Calculated properties

crystal; space group; system; functional; remark; result; experiment
β-Ge₃N₄; -; -; PBE0@PBE; -; computed smallest direct gap 4.036 eV; -
Sb2S3; -; sheet; PBEsol; -; valence band maximum below the vacuum level 6.07 eV; -
FeSe; -; P substituting for Se in a sheet, 25% P; PBE; doubtful; density of states within about 0.4 eV of the Fermi energy 0.872 states/eV per atom; -
monoclinic HfO₂; P2₁/c; (010) surface, thickness t = 5.2 Å; PBE; -; valence band maximum below the vacuum level 3.64 eV; -
Cs₂YAgF₆; Fm3̄m; -; SevenNet-l3i5 (machine-learned potential); -; formation energy from the elements -3.02 eV atom⁻¹; -
FePt₂Ni; Pmmm; (110) surface, thickness t = 8.6 Å; EAM (force field); -; surface formation energy 2.42 J m-2; -
In₃Ga₃As₅Sb; P3m1; Ge substitutional on As (GeAs) (site 1 of 5), site fraction 1/20; r2SCAN; doubtful: the moment doesn't fit the electron count, so bands are partly filled on this k-mesh; "net spin magnetic moment per cell 0.763 μB; maximum site-projected spin moment 0.061 μB"; -
Li₂TaNbO₆; R3; W substitutional on Ta (WTa), site fraction 1/4; r2SCAN+rVV10; doubtful; "net spin magnetic moment per cell 0.333 μB; maximum site-projected spin moment 0.190 μB"; -
CsKSiF₆; F4̄3m; (110) surface, thickness t = 12.1 Å; LDA; doubtful: it includes the strain energy of another functional's geometry; surface formation energy 0.23 J m-2; -
stannite Cu₂MnSnS₄; I4̄2m; Mg substitutional on Cu (MgCu), 25% Mg-doped; PBE; -; "density of states within about 0.4 eV of the Fermi energy 0.218 states/eV per atom; spin polarization near E_F -23.29 %; net spin magnetic moment per cell 9.05 μB; maximum site-projected spin moment 4.023 μB"; -
NbMo2; Fmmm; (100) surface, 7.9 Å film; PET-MAD-S 1.6 (machine-learned potential); -; surface formation energy 3.12 J m-2; -
GeSiO4; P-421m; neutral Ge-on-Si antisite, 24-atom cell, from the pure elements; MACE-MPA-0 (machine-learned potential); -; defect formation enthalpy ΔH_f 3.11 eV; -
MgTiO₃; -; 2D slab; WC; -; valence band maximum below the vacuum level 5.14 eV; -
half-Heusler ScPdSb; F-43m; (110) surface, 6.7 Å film; PET-OMAD-S (machine-learned potential); -; surface formation energy 1.33 J m-2; -
Hf₂CSi; Imm2; B substitutional on C (BC), site fraction 1/8; PBEsol; -; ΔE_sub -0.49 eV; -
CdHgSTe; P3m1; (112̄0) surface, thickness t = 4.3 Å; PBE; -; computed VBM–CBM gap 1.94 eV; -
wurtzite AlN; -; C substitutional on N (CN), 12.5% C-doped; SCAN; -; "computed maximum gap around the Fermi energy 3.126 eV; computed gap between the highest occupied and lowest unoccupied levels 0.044 eV"; undoped AlN (hexagonal, P63mc): band gap 6.28 eV (0 K)
α-SnSe; -; 2D slab, 1 monolayer; LDA; -; valence band maximum below the vacuum level 4.57 eV; SnSe (orthorhombic (GeS-type, Pnma)): ionisation energy 4.92 eV ((100) face, XPS secondary cut-off)
Ti4NiAl11; P4mm; Si substituting for Al (site 3 of 7), 9.09% Si; PBE; -; "density of states within about 0.4 eV of the Fermi energy 0.492 states/eV per atom; net spin magnetic moment per cell 0.000 μB; maximum site-projected spin moment 0.000 μB; spin polarization near E_F -1.48 %"; -
Ti₂CN; R3̄m; -; PBE; -; mean atomic volume 9.9 Å3/atom; -
BP; P6₃/mmc; 2D slab, 3L; vdW-DF-C09; -; cleaving energy 0.51 J m-2; -
In₃AlAs₄; Pm; -; HSE06@PBE; -; computed VBM–CBM gap 0.82 eV; -
PtNiS₂; R3m; -; rev-vdW-DF2; -; "density of states within about 0.2 eV of the Fermi energy 0.589 states/eV per atom; mean magnitude of the group velocity on the Fermi surface 4.784 10⁵ m/s"; -
In₂Ga₂AlP₅; Cm; -; r2SCAN; -; effective mass of electrons 0.34 mₑ; -
InGaSSe; R3m; -; rev-vdW-DF2; -; formation energy from the elements -0.56 eV atom⁻¹; -
CsCl-type CoTi; -; Zn substitutional on Ti (ZnTi), site fraction 1/16; PBE; doubtful; ΔE_sub -0.44 eV; -
ZrTa₂C₃; P3̄m1; neutral vacancy on the C sublattice (VC) (next to 6 Ta), 24-atom supercell, elemental reference states; PBEsol; -; defect formation enthalpy ΔH_f 0.76 eV; -
HInO₂; Pmn2₁; (100) surface, thickness t = 5.0 Å; r2SCAN; -; computed smallest direct gap 1.923 eV; HInO2 (Pmn21): optical gap 3.7 eV (at an unstated temperature, by diffuse reflectance, on a powder)
Al₃As₂Sb; Imm2; (100) surface, thickness t = 6.2 Å; PBEsol; -; EA 5.11 eV; -
CsH2PO4; P21/m; neutral O interstitial, 32-atom cell; PBEsol; doubtful: the cell's symmetry or starting geometry may have kept it from a lower structure; "computed maximum gap around the Fermi energy 3.474 eV; computed gap between the highest occupied and lowest unoccupied levels 0.507 eV"; -
Li₂PdAl; F4̄3m; neutral vacancy on the Li sublattice (VLi) (next to 4 Al and 4 Li), 64-atom host supercell; PBEsol; -; "average displacement of first-nearest-neighbor atoms away from the defect site -0.197 angstrom; max. displacement of host atoms 0.417 angstrom"; -
Ba2HF3; R3m; -; PBEsol; -; "elastic modulus C33 86.65 GPa; elastic modulus C44 23.79 GPa; Hill-averaged Poisson ratio 0.299; polycrystalline longitudinal sound velocity 4.271 km/s; shear sound speed (polycrystalline) 2.288 km/s; Debye temperature from elastic constants 282.0 K"; -